DFT results

At the r2SCAN+rVV10 level, BeCd3Se4 (P-43m, cubic) shows a volume of 25.1 Å³ per atom.

According to DFT-r2SCAN, PdNa2H2 (I4/mmm, tetragonal) has a volume of 14.1 Å³ per atom.

In experiments on BaZrF6 (P21/c), the volume is 14.20 Å³/atom (diffraction). According to DFT-r2SCAN, alpha-barium fluorozirconate has a volume of 14.2 Å³ per atom.

When LiUO2(PO4)·4H2O (P4/n) is measured, the volume is 10.53 Å³/atom (diffraction). According to r2SCAN+rVV10, LiUO2(PO4)·4H2O (P4/n, tetragonal) has a volume of 10.1 Å³ per atom.

According to DFT-r2SCAN, Sn2SrF6 (C2/c, monoclinic) has a volume of 16.7 Å³ per atom.

At the r2SCAN+rVV10 level, In4SbAs3 (P-43m, cubic) shows a volume of 29.7 Å³ per atom.

Measurements on Mo2CrS4 (Cc) find a volume of 16.10 Å³/atom (diffraction). At the DFT-r2SCAN level, Mo2CrS4 (C2/c, monoclinic) shows a volume of 16.6 Å³ per atom.

At the r2SCAN+U level, TaCeBa2O6 (C2/m, monoclinic) shows a volume of 16.0 Å³ per atom.